Simulation summary

formula & space group & system & theory & remark & result & expt. \\
\hline
ZnPbS₂ & No. 187 & - & rev-vdW-DF2 & - & density 5.035 g/cm³; mean distance to the nearest neighbour 2.479 Å; lattice constant a 3.888 Å; lattice constant c 16.96 Å; mean distance from the Zn site to its 3 nearest neighbours 2.266 Å & - \\
ScBiAl₂O₆ & No. 123 & - & DFT-LDA & - & density 6.867 g/cm³; mean distance to the nearest neighbour 1.963 Å; lattice constant a 3.653 Å; lattice constant c 7.319 Å; mean distance from the Sc site to its 12 nearest neighbours 2.545 Å & - \\
CsSnI₂Br & No. 74 & C2/m order & r²SCAN & - & density 4.293 g/cm³; mean distance to the nearest neighbour 3.265 Å; lattice constant a 8.539 Å; lattice constant b 12.47 Å; lattice constant c 8.507 Å & - \\
9R-BaMnO3 & R-3m & - & GGA-PBEsol & not the ground state & density 6.299 g/cm³; mean distance to the nearest neighbour 2.080 Å; lattice constant a 5.619 Å; lattice constant c 20.85 Å; shortest distance from Mn to another atom 1.891 Å & a = 5.663, c = 20.955 Å (diffraction); BaMnO3 (β, hexagonal, P63/mmc): density = 6.11 g/cm³ (X-ray density) \\
NbW₂ReTe₈ & No. 25 & - & rev-vdW-DF2 & - & density 8.924 g/cm³; mean distance to the nearest neighbour 2.738 Å; lattice constant a 3.565 Å; lattice constant b 14.13 Å; lattice constant c 6.158 Å; mean distance from the Te site to its 3 nearest neighbours 2.750 Å & - \\
ordered Ba₀.₅Sr₀.₅HfO₃ & No. 160 & - & GGA-PBEsol & - & density 7.973 g/cm³; mean distance to the nearest neighbour 2.219 Å; lattice constant a 5.844 Å; lattice constant c 14.32 Å; mean distance from the Hf site to its 6 nearest neighbours 2.067 Å & - \\
Sb2PCl & P3m1 & - & rev-vdW-DF2 & - & density 4.944 g/cm³; mean distance to the nearest neighbour 2.771 Å; lattice constant a 4.049 Å; lattice constant c 22.00 Å; mean distance from the Sb site to its first shell of neighbours 2.774 Å & - \\
Sn2CuO3 & Cmm2 & - & r²SCAN & - & density 5.618 g/cm³; mean distance to the nearest neighbour 2.029 Å; lattice constant a 5.379 Å; lattice constant b 16.13 Å; lattice constant c 4.755 Å; mean distance from the Cu site to its 4 nearest neighbours 1.940 Å & - \\
ScCu₂InO₄ & No. 12 & - & GGA-PBEsol & - & density 5.521 g/cm³; mean distance to the nearest neighbour 1.901 Å; lattice constant a 11.59 Å; lattice constant b 3.257 Å; lattice constant c 5.670 Å; β of the conventional cell 99.57 ° & - \\
LiMnF₃ & No. 148 & - & GGA-PBE & not the ground state & density 3.406 g/cm³; mean distance to the nearest neighbour 2.029 Å; lattice constant a 5.330 Å; lattice constant c 14.13 Å; shortest distance from Mn to another atom 2.083 Å & - \\
Hg₂Nb₂O₇ & No. 227 & +0.5% biaxial strain in the (001) plane & GGA-PBEsol & - & density 8.087 g/cm³; mean distance to the nearest neighbour 2.052 Å; shortest distance from Nb to its first shell of neighbours 1.969 Å; longest distance from Nb to its first shell of neighbours 1.977 Å; strain normal to the (001) plane -0.486 % & - \\
Tl₂OsCl₃Br₃ & No. 42 & - & GGA-PBEsol & - & density 6.541 g/cm³; mean distance to the nearest neighbour 2.615 Å; lattice constant a 9.620 Å; lattice constant b 10.05 Å; lattice constant c 9.930 Å; mean distance from the Tl site to its 12 nearest neighbours 3.489 Å & - \\
ordered ScGa₀.₅Al₀.₅O₃ & No. 146 & - & GGA-PBEsol & - & density 4.531 g/cm³; mean distance to the nearest neighbour 1.957 Å; lattice constant a 5.109 Å; lattice constant c 13.75 Å; mean distance from the Sc site to its 6 nearest neighbours 2.109 Å & - \\
Au₂CuIn & No. 156 & - & GGA-PBEsol & - & density 13.98 g/cm³; mean distance to the nearest neighbour 2.714 Å; lattice constant a 3.006 Å; lattice constant c 8.684 Å; mean distance from the Cu site to its 12 nearest neighbours 2.836 Å & - \\
Li & No. 229 & - & GGA-PBE & - & density 0.567 g/cm³; mean distance to the nearest neighbour 2.977 Å; lattice constant a 3.438 Å; mean distance from the Li site to its 8 nearest neighbours 2.977 Å & density = 0.534 g/cm³ (bc cubic, 293 K), a = 3.491 Å (bcc, 0 K) \\
rock-salt GeS & - & - & GGA-PBEsol & - & density 4.575 g/cm³; mean distance to the nearest neighbour 2.668 Å; lattice constant a 5.337 Å; mean distance from the S site to its 6 nearest neighbours 2.668 Å & GeS (amorphous): density = 3.31 g/cm³ \\
SiPd & No. 194 & - & GGA-PBEsol & - & density 7.265 g/cm³; mean distance to the nearest neighbour 2.493 Å; lattice constant a 3.650 Å; lattice constant c 5.331 Å; mean distance from the Pd site to its 6 nearest neighbours 2.493 Å & SiPd (MnP type, Pnma): density = 7.76 g/cm³ \\
SnPt₂ReS₈ & No. 8 & - & rVV10 & - & density 6.371 g/cm³; mean distance to the nearest neighbour 2.441 Å; lattice constant a 22.74 Å; lattice constant b 3.596 Å; lattice constant c 6.308 Å; β of the conventional cell 106.0 ° & - \\
TeSeO₆ & No. 51 & - & GGA-PBE & - & density 4.521 g/cm³; mean distance to the nearest neighbour 1.838 Å; lattice constant a 7.589 Å; lattice constant b 7.499 Å; lattice constant c 3.905 Å; mean distance from the Te site to its 5 nearest neighbours 1.918 Å & - \\
Ge5Sn3 & Pm & - & GGA-PBEsol & - & density 5.524 g/cm³; mean distance to the nearest neighbour 2.554 Å; lattice constant a 6.971 Å; lattice constant b 4.230 Å; lattice constant c 7.333 Å; β of the conventional cell 90.01 ° & - \\
Ni₃Os & No. 139 & - & GGA-PBE & - & density 13.04 g/cm³; mean distance to the nearest neighbour 2.543 Å; lattice constant a 3.596 Å; lattice constant c 7.212 Å; mean distance from the Os site to its 12 nearest neighbours 2.545 Å & - \\
InAgO & No. 67 & - & GGA-PBEsol & - & density 7.397 g/cm³; mean distance to the nearest neighbour 2.156 Å; lattice constant a 6.784 Å; lattice constant c 3.649 Å; mean distance from the Ag site to its 2 nearest neighbours 2.117 Å & - \\
SrPbSe₂ & No. 166 & - & GGA-PBEsol & - & density 6.404 g/cm³; mean distance to the nearest neighbour 3.084 Å; lattice constant a 4.357 Å; lattice constant c 21.43 Å; mean distance from the Sr site to its 6 nearest neighbours 3.086 Å & - \\
SnMgO₂ & No. 99 & - & PBE+D3(BJ) & - & density 4.250 g/cm³; mean distance to the nearest neighbour 2.055 Å; lattice constant a 3.865 Å; lattice constant c 4.577 Å; mean distance from the Mg site to its 4 nearest neighbours 2.001 Å & - \\